{"formula": "La2Y3LuO9", "sg": "P3m1", "case": "-2.4% uniaxial strain along [0001]", "xc": "PBEsol", "volume [Å³ per atom]": 13.9}
{"formula": "Ni-Ag compound Ni5Ag3", "sg": "#65", "xc": "r2SCAN", "volume [Å³ per atom]": 13.0}
{"formula": "manganese rhodium telluride MnRhTe", "sg": "#216", "xc": "WC", "volume [Å³ per atom]": 18.7}
{"formula": "Ag2CdGeS3Te", "sg": "#1", "xc": "HSE06", "volume [Å³ per atom]": 25.3}
{"formula": "KCu4S3", "sg": "P4/mmm", "xc": "MACE-MPA-0 (machine-learned potential)", "volume [Å³ per atom]": 17.9}
{"formula": "Ti3Si5C8", "sg": "#156", "case": "+2% (11-20) biaxial strain", "xc": "MACE-MPA-0 (machine-learned potential)", "volume [Å³ per atom]": 11.8}
{"formula": "chalcopyrite AgTlTe2", "xc": "PET-MAD-S 1.6 (machine-learned potential)", "volume [Å³ per atom]": 35.1, "expt.": "AgTlTe2 (I-4m2): volume 29.23 Å³/atom (diffraction)"}
{"formula": "TiPtGe2", "sg": "Pmc21", "case": "-3% uniaxial strain along [010]", "xc": "PET-OMat-S (machine-learned potential)", "remark": "doubtful: it relaxed to a cell whose proportions differ from the given one's by over 8%", "volume [Å³ per atom]": 17.0}
{"formula": "zinc chromium oxide Zn2CrO4", "sg": "#15", "xc": "HSE06", "volume [Å³ per atom]": 14.4}
{"formula": "Si2CP4", "sg": "#41", "xc": "HSE06", "volume [Å³ per atom]": 20.8}
{"formula": "ruthenium germanide RuGe", "sg": "#12", "case": "+1% [001] uniaxial strain", "xc": "PBEsol", "volume [Å³ per atom]": 15.0}
{"formula": "iron rhodium sulfide FeRh2S4", "sg": "#2", "case": "+2% [001] uniaxial strain", "xc": "PET-OMat-S (machine-learned potential)", "volume [Å³ per atom]": 16.4}
{"formula": "ScSbSe3", "sg": "#11", "xc": "SevenNet-l3i5+D3(BJ) (machine-learned potential)", "volume [Å³ per atom]": 25.7}
{"formula": "Y5Nb2O12", "sg": "C2/m", "xc": "MACE-MPA-0 (machine-learned potential)", "volume [Å³ per atom]": 13.7}
{"formula": "potassium cadmium tin bromide K2CdSnBr6", "sg": "#146", "xc": "PBEsol", "volume [Å³ per atom]": 33.5}
{"formula": "MoSe3", "sg": "P21/c", "xc": "PBEsol", "volume [Å³ per atom]": 22.0}
{"formula": "Cd3ZnS2Te2", "sg": "#160", "case": "-1% (0001) biaxial strain", "xc": "optB88-vdW", "volume [Å³ per atom]": 29.2}
{"formula": "Sr-Pd-Bi compound SrPd6Bi", "sg": "#65", "xc": "SevenNet-l3i5 (machine-learned potential)", "volume [Å³ per atom]": 18.3}
{"formula": "Mn-Fe-Co compound MnFe2Co2", "sg": "#42", "xc": "SevenNet-0 (machine-learned potential)", "remark": "doubtful: it relaxed to a cell whose proportions differ from the given one's by over 8%", "volume [Å³ per atom]": 11.0}
{"formula": "Na2PbI4", "sg": "Imma", "case": "Imma order with 62% unlike pairs", "xc": "HSE06", "volume [Å³ per atom]": 38.9}
{"formula": "Sn3Zn3Se5Te", "sg": "#156", "xc": "PBEsol", "volume [Å³ per atom]": 29.2}
{"formula": "antifluorite magnesium methanide", "case": "-0.75% (001) biaxial strain", "xc": "PBEsol", "volume [Å³ per atom]": 13.1}
{"formula": "potassium zirconium tantalum nitride K2ZrTaN6", "sg": "#123", "case": "P4/mmm configuration, 33% heteroatomic pairs", "xc": "r2SCAN", "volume [Å³ per atom]": 14.9}
{"formula": "Pb3Sn2ZnTe6", "sg": "C2/m", "xc": "PBEsol", "volume [Å³ per atom]": 30.6}
{"formula": "Os-Fe-Ga compound Os4FeGa5", "sg": "#123", "xc": "PBEsol", "volume [Å³ per atom]": 13.3}
{"formula": "CaSe", "sg": "Pm-3m", "xc": "HSE06", "volume [Å³ per atom]": 24.1}
{"formula": "beryllium cadmium sulfide Be4CdS5", "sg": "#156", "xc": "HSE06", "volume [Å³ per atom]": 16.2}
{"formula": "L12 VCo3", "case": "+2.4% (001) biaxial strain", "xc": "PBEsol", "volume [Å³ per atom]": 10.7, "expt.": "unstrained VCo3 (P6/mmm): volume 11.21 Å³/atom (diffraction)"}
{"formula": "hafnium zirconium boride HfZrB4", "sg": "#191", "case": "-1% (10-10) biaxial strain", "xc": "HSE06", "volume [Å³ per atom]": 9.8}
{"formula": "Cd2ZnS2Se", "sg": "P3m1", "case": "at 4.5 GPa", "xc": "r2SCAN", "volume [Å³ per atom]": 23.0}
{"formula": "Al5NPAs3", "sg": "#160", "case": "P = 6 GPa", "xc": "PBEsol", "volume [Å³ per atom]": 18.5}
{"formula": "Ca2NbN3", "sg": "C2/c", "case": "-3% biaxial strain in the (010) plane", "xc": "SevenNet-l3i5+D3(BJ) (machine-learned potential)", "volume [Å³ per atom]": 14.9}